Na16W7TeO32 (P-43m)
functional: r²SCAN
magnetic moment per atom: 0.00 μB/atom

Ba5Ag6C32 (P2/m)
functional: r2SCAN+rVV10
volumetric mass density: 4.34 g/cm3
decomposition energy (negative if stable): 38 meV/atom
cohesion energy: 6.53 eV atom⁻¹
N(EF): 0.23 per eV per atom

white P (P-1), interstitial H
functional: r2SCAN+rVV10, against HSE06's band edges
min(ET − EV, EC − ET) for the deepest defect level: 1.53 eV
donor ionisation energy (EC − ED): 2.22 eV
acceptor level above the VBM: 2.50 eV
formation energy of interstitial H⁺ with the Fermi level at the valence band maximum: 0.31 eV

Hg (P6/mmm, #191), spin polarisation off
functional: r²SCAN
cell volume per atom: 26.4 A^3/atom
experiment: Hg (P21/c): volume = 45.13 Å³/atom (diffraction)

NaAgAu2Ti2O6 (C2/m)
functional: r²SCAN
volumetric mass density: 7.68 g/cm3
decomposition energy (negative if stable): 11 meV/atom
cohesion energy: 5.08 eV atom⁻¹

Ag4HgCdGe2S8 (P-4)
functional: r²SCAN
volumetric mass density: 5.14 g/cm3
decomposition energy (negative if stable): 5 meV/atom
cohesion energy: 3.14 eV atom⁻¹

CdI2-type SnSe2
functional: r2SCAN+rVV10
cell volume per atom: 26.3 A^3/atom
experiment: volume = 25.64 Å³/atom (diffraction)

MnHf(BO3)2 (R-3, #148)
functional: r2SCAN+U
cell volume per atom: 10.3 A^3/atom